Simulation summary

According to r2SCAN+rVV10, averaged at 300 K, hexagonal KSnSb (space group No. 186) has an average effective mass of holes of 0.34 m_e.
According to time-dependent r2SCAN, orthorhombic aluminium antimonate (space group No. 65) has a main EELS peak energy (TDDFT) of 24.8 eV.
At the HSE06+D3 level, triclinic C₄H₂N₂ (space group No. 2) shows a calculated Eg of 3.8 eV.
According to r²SCAN, cubic LiGeSb (space group No. 216) has a volume of 21 Å³/atom.
According to r2SCAN+rVV10, rhombohedral Ge₂SiH (space group No. 166) has an electron effective mass of 0.14 m_e.
At the r²SCAN level, CaNiGa3Ge (space group I4mm) shows a net magnetic moment μ of 0.0 μB per atom.
According to r²SCAN, monoclinic KScSn₂O₆ (space group No. 12) has a heat of formation of -2.4 eV per atom.
According to r2SCAN+rVV10, monoclinic zirconium tritelluride (space group No. 11) has a calculated Eg of 0.0 eV. Experimentally, it has a band gap of 0 eV (monoclinic, a metal, no gap).
According to PBEsol, tetragonal calcium nickel nitride (space group No. 123) (compare: structure) has a volume calculated with the PBEsol functional of 14.50 Å³/atom and an energy of formation ΔEf (GGA-PBEsol) of -0.713 eV per atom. Experiment gives CaNiN (P42/mmc) a volume of 14.98 Å³/atom (diffraction).
At the LDA level, LiTlSe (space group P4/nmm) shows a static relative permittivity of 30.
According to an independent-particle absorption spectrum (r2SCAN, shifted to HSE06's gap), KNa2As (space group Fm-3m) has an E(α = 1 μm⁻¹) of 1.28 eV, an electronic contribution to the relative permittivity at the independent-particle level of 6.71, a polarization anisotropy of the absorption onset of 0.00 eV and a calculated blueshift of the optical absorption onset from the electronic band gap of 0.04 eV.
At the HSE06 level, orthorhombic KGeBrCl₂ (space group No. 33) shows a calculated minimum direct energy gap of 3.02 eV.
At the r2SCAN+D4 level, monoclinic RhSe₃ (space group No. 12) shows a volume of 23 Å³/atom.
According to r2SCAN+D4, α-zirconium nitride iodide (space group No. 59) has a D_calc of 5.22 g/cm3 and a decomposition energy (negative if stable) of -131 meV per atom. As measured, it has a density of 5.31 g/cm³ (FeOCl type, X-ray density, X-ray powder diffraction).
At the DD-r2SCANH with spin-orbit coupling level, BaLa2Te4 (space group P2/m) shows an energy by which the lowest direct gap exceeds the band gap with the DD-r2SCANH functional of 0.00 eV.
According to r²SCAN, rhombohedral Ca₂PI (space group No. 166) has a calculated Kane energy at the minimum direct band gap of 0.95 eV.
At the PBEsol level, hexagonal Sc₂MoC₂N (space group No. 194) shows a phonon-limited electrical resistivity at 300 K in the lowest-resistivity direction of 111.13 uOhm cm, a resistivity anisotropy ρ_max/ρ_min of 2.13, an electron-phonon resistivity at 77 K in the Ziman approximation of 18.16 uOhm cm, a phonon-limited TCR at 300 K of 0.41 % per K, a Drude relaxation time at 300 K of 2.7 fs and a DFT-PBEsol intraband plasma frequency of 3.64 eV.
At the r²SCAN level, Ta2MoS6 (space group P3m1) shows a width of the hyperbolic energy window of 0.33 eV, a CIELAB chroma of 13, a CIELAB lightness of 61, an a* (redness/greenness) of 6, a b* value of -12 and a solar-weighted absorptance of a planar surface of 61 %.
According to RPBE, the (101) surface of Re2Si (space group Pnma) has a ΔE_O (RPBE) of -0.72 eV.
At the HSE06 level, trigonal SnGe₂Te₃ (space group No. 156) shows a calculated Eg of 0.6 eV.
At the HSE06 level, orthorhombic KLa₂CuSeS₃ (space group No. 63) shows a calculated Eg of 2.2 eV.
According to r²SCAN, orthorhombic Sr₂PbMoO₆ (space group No. 36) has a calculated Eg of 2.0 eV.
At the r2SCAN+rVV10 level, tetragonal Tl₉Te₇ (space group No. 87) shows a D_calc of 8.86 g/cm3, a decomposition energy (negative if stable) of 33 meV per atom, an energy of cohesion of 2.69 eV per atom and a D(EF) of 0.36 per eV per atom.
At the r2SCAN+rVV10 level, monoclinic Pb₂HgS₂I₂ (space group No. 12) shows a static relative permittivity of 26.